DFT results

compound, space group, case, theory, remark, net spin moment [Bohr magnetons per atom], lab value
CrRu5Si4, P4/mmm, -, r²SCAN+rVV10, not the ground state, 0.25, -
RuNi3Cu4, Cmm2, -, r²SCAN, -, 0.35, -
Co2Pt5Ni3, C2/m, -, r²SCAN-L, -, 0.80, -
Na6CrFeSi2C2O14, Pm, -, HSE, not the ground state, 0.31, -
ScTi4Tl5, P4/mmm, -, TM, "doubtful: the cells may be in different spin or electronic states, so their differences needn't come from the stated change", 0.05, -
CrPt5P, P4/mmm, "collinear AFM, moments changing sign from one (110) plane to the next", GGA-PBEsol, -, 0.00, -
A-Gd2O3, -, shear strain of +5.4% between the [11-20] and [1-100] directions, HSE, -, 2.80, -
MnIn2SnO6, R3, -1.5% biaxial strain in the (10-10) plane, GGA-PBEsol, -, 0.49, -
YbMnSb2, P4/nmm, ↑↑↓↓ spin order, BLYP, 4f moments left out, 0.00, -
Rh3Co5, Pmm2, -, r²SCAN, -, 1.47, -
full-Heusler Co2FeSi, -, uniaxial strain ∥ [111]: +3%, r²SCAN, -, 1.50, "unstrained Co2FeSi (L2_1 Heusler, Fm-3m): saturation moment per atom = 1.492 μB (5 K, SQUID magnetometry)"
MgRuCo2C, P4/mmm, (001) in-plane biaxial strain of +3%, PBEsol+SOC, -, 0.39, -